DFT results

At the hybrid DFT (HSE06) level, AcZn2PN4 in #121 ((100) biaxial strain, ε = +0.75%) shows a computed bandgap energy of 2.64 eV.
Experimentally, CuInSSe (alloy, I-42d) has a band gap of 1.2 eV. According to DFT (PBEsol), CuInSSe in #9 (remark: doubtful: the gap is so narrow that the bands may be crossed or inverted) has a computed bandgap energy of 0.05 eV.